{"compound": "LiSe2V", "space_group": "R3m", "system": "+1.5% biaxial strain in the (0001) plane", "method": "hybrid DFT (HSE06)", "calculated band gap [eV]": 0.66}
{"compound": "Pd5Bi", "space_group": "Cmme", "method": "DFT-PBEsol", "formation energy [eV per atom]": -0.19}
{"compound": "PdSb3Sc2", "space_group": "P-4m2", "method": "DFT (r2SCAN)", "volume [Å³ per atom]": 22.8}
{"compound": "fcc rhodium metal", "system": "+2% biaxial strain in the (110) plane", "method": "DFT (r2SCAN)", "volume [Å³ per atom]": 14.1, "measured": "unstrained Rh (Fm-3m): volume 13.75 Å³/atom (diffraction)"}